Simulation summary

We ran GGA-PBEsol on wurtzite-stannite MgCu$_2$SiS$_4$ (+1.5% biaxial strain in the (001) plane) (remark: without LO-TO splitting) and found that its highest phonon wavenumber at q = 0 (without LO–TO splitting) is 501 cm⁻¹.
We ran HSE on Cu$_2$CdGeSe$_3$Te (#8) (+1% uniaxial strain along [010], other dimensions held) and found that its calculated E$_g$ (direct) is 0.798 eV, its strain energy per atom is 0.749 meV/atom and its longitudinal stress in uniaxial tension (+) or compression (−) is 0.964 GPa.
When CdSn (#221) (on the lattice of InSn) is calculated with GGA-PBEsol (remark: without LO-TO splitting), the highest phonon wavenumber at q = 0 (without LO–TO splitting) is 73 cm⁻¹.
When Al$_2$Ru (#123) is calculated with r²SCAN, the bulk modulus K is 174 GPa.
We ran GGA-PBEsol on K2ZnGeCl6 (R3) and found that its bulk modulus K is 6 GPa.
When Pb$_3$SnSe$_4$ (#123) is calculated with GGA-PBEsol, the heat of formation is -0.5 eV atom⁻¹.
When WAu$_5$ (#65) is calculated with GGA-PBEsol, the bulk modulus K is 196 GPa.
When Na$_2$Al$_2$Po$_3$Te (#42) is calculated with r²SCAN, the electron effective mass m* is 0.28 m_e.
We ran PBEsol+D3(BJ) on HInSe$_2$ (#160) (remark: doubtful) and found that its C$_{44}$ is -3.23 GPa.
When TlHfS2Cl (P21/m) (-3% uniaxial strain along [010]) is calculated with GGA-PBEsol, the wavenumber of the lowest-lying optical phonon at the Brillouin zone centre (negative if imaginary) is 26.71 cm⁻¹.
When Ba$_6$SSe$_3$Te$_2$ (#12) is calculated with GGA-PBEsol, the elastic-constant Debye temperature T$_D$ is 203.3 K.
When In$_2$Ga$_2$N$_3$Sb (#6) is calculated with HISS, the density of electronic states g(E) within roughly 0.4 eV on either side of the Fermi level is 0.081 states/eV per atom.
When Mg$_3$Nb$_2$O$_8$ (#166) (on the lattice of Mg3V2O8) is calculated with GGA-PBEsol, the wavenumber of the lowest-lying optical phonon at the Brillouin zone centre (negative if imaginary) is 129.6 cm⁻¹, the mean clamped-ion dielectric constant is 3.703, the n$_{avg}$ (long-wavelength limit, mean over directions) is 1.924 and the birefringence Δn (n$_e$ − n$_o$) is 0.036.
We ran r²SCAN on Na2MnSnI6 (R3) and found that its calculated E$_g$ is 2.1 eV.
When LaRhGe3 (I4mm) (on the lattice of LaCoGe3) is calculated with PET-OMAD-S (machine-learned potential) (remark: without LO-TO splitting), the highest phonon wavenumber at q = 0 (without LO–TO splitting) is 291 cm⁻¹. Measurements on unstrained LaRhGe3 (body-centred tetragonal, non-centrosymmetric, I4mm) find a highest zone-centre phonon of 267.1 cm⁻¹ (single crystal, 10 K, Raman scattering).
We ran HSE on In$_7$NSb$_6$ (#160) (remark: doubtful: it includes the strain energy of another functional's geometry) and found that its heat of formation is 0.0 eV atom⁻¹.